Simulation summary

Crystal  Symmetry  Functional  Result  measured
rhombohedral antimony telluride  -  rev-vdW-DF2  volume per atom 33 Å³ per atom  volume = 31.97 Å³/atom (302 K, diffraction)
ZnGe2As2  I41/amd  DFT-r2SCAN  ρ_calc 5.27 g/cm³; decomposition energy (negative if stable) 30 meV atom⁻¹; cohesive energy Ec 3.15 eV per atom; DOS(EF) 0.04 per eV per atom  -
orthorhombic perovskite scandium aluminate  -  DFT-r2SCAN  volume per atom 9 Å³ per atom  volume = 9.30 Å³/atom (diffraction)
RaAg2S2  I41/amd  r2SCAN+rVV10  enthalpy of formation -1.0 eV per atom  -
LaLuF6  Pmn2_1, No. 31  DFT-r2SCAN  ρ_calc 6.72 g/cm³; cohesive energy Ec 6.12 eV per atom  -
LiCaN  R-3m  DFT-r2SCAN  volume per atom 13 Å³ per atom  -
HfNb4GeB2  I4/mcm, No. 140  DFT-r2SCAN  volume per atom 15 Å³ per atom  -
uranium dioxide (UO2)  Cmce, No. 64  r2SCAN+U  modulus of elasticity in shear 87.3 GPa; elastic modulus (E) 228 GPa  UO2 (Fm-3m): shear modulus = 83 GPa (isotropic average of measured elastic constants); UO2 (fluorite, Fm-3m): Young's modulus = 219 GPa (ceramic, 300 K, corrected to full density, sound speeds)